| crystal | space group | system | theory | result | expt. |
|---|---|---|---|---|---|
| Al3NbO6 | C2/c | no spin | r²SCAN | density 4.51 g/cm³; cohesive energy 6.50 eV/atom | - |
| Mn-In compound MnIn | P4/mmm | - | r²SCAN | density 7.71 g/cm³; cohesive energy 2.84 eV/atom; states at Fermi level 0.623 per eV per atom | - |
| Ge₃MoN₄ | Pmc2₁ | - | r²SCAN+rVV10 | calculated band gap 0.00 eV | - |
| V-Cu-Au compound VCu₂Au | Pbcm | - | r²SCAN | density 11.45 g/cm³; energy above competing phases 26 meV/atom; cohesive energy 4.02 eV/atom; states at Fermi level 0.41 per eV per atom | - |
| MgScZrN3 | Imm2 | - | HSE | calculated band gap 1.42 eV | - |
| Mg3TaO5 | P3 | - | r²SCAN | density 5.97 g/cm³; energy above competing phases 60 meV/atom; cohesive energy 5.96 eV/atom | - |
| Mo3Ag2Si5 | P4/nmm | - | r²SCAN | magnetic moment 0.00 μB/atom | - |
| Zr₈CoPd₆Au₂Pb₈ | P-42m | (001) surface | GGA-PBEsol | surface energy 1.35 J/m2 | - |
| pyrochlore-type Sc₂Si₂O₇ | - | - | r²SCAN | density 4.28 g/cm³; energy above competing phases 68 meV/atom; cohesive energy 6.76 eV/atom | density = 4.28 g/cm³ (pyrochlore) |
| Y3Rh2Sb3 | R-3m | - | r²SCAN | shear modulus 41 GPa; Young's modulus 108 GPa | - |
| Mn-Fe compound MnFe₂ | Cmcm | (131) surface | r²SCAN | work function 4.02 eV | - |
| magnesium vanadium molybdenum nitride MgVMo₃N₆ | P-6c2 | (10-12) surface | r²SCAN | surface energy 2.24 J/m2 | - |
| bismuth vanadium oxide BiVO₄ | P2₁/m | - | r²SCAN | volume 13.4 Å³/atom | BiVO4 (Pbcn): volume = 13.51 Å³/atom (diffraction) |
| NaCl-type CaTe | - | - | HSE | calculated least direct gap 3.53 eV | - |
| zinc telluride ZnTe | Im-3 | - | HSE | calculated least direct gap 2.10 eV; calculated band gap with spin-orbit coupling 1.91 eV | ZnTe (F-43m): band gap = 2.3 eV (bulk); ZnTe (sphalerite, F-43m): band gap = 2.25 eV (at Γ) |
| Rh2Pd3Bi4 | P21/m | - | r²SCAN+rVV10 | volume 20.5 Å³/atom | - |
| yttrium indium nitride YIn₄N₅ | P3m1 | - | r²SCAN | magnetic moment 0.01 μB/atom | - |
| BaMn3S4 | P21/m | - | r²SCAN | calculated band gap 1.80 eV | - |
| titanium silicide TiSi | Cmcm | - | r²SCAN | calculated band gap 0.00 eV | TiSi (Pnma): band gap = 0 eV (metallic, no gap) |
| Th-Fe-Be compound Th₃Fe₁₄Be | P-62m | (11-20) surface | r²SCAN | surface energy 1.85 J/m2 | - |
| chromium niobium oxide CrNb₁₁O₁₂ | I4/mmm | - | r²SCAN | bulk modulus 252 GPa | - |
| Ti2GeO5 | P-3 | - | r²SCAN+U | volume 12.9 Å³/atom | - |
| zinc niobium nitride ZnNbN | Pnma | - | r²SCAN | formation energy -0.46 eV/atom | - |
| niobium molybdenum manganese phosphide NbMoMn₃P₅ | P2₁/m | - | r²SCAN+rVV10 | volume 14.1 Å³/atom | - |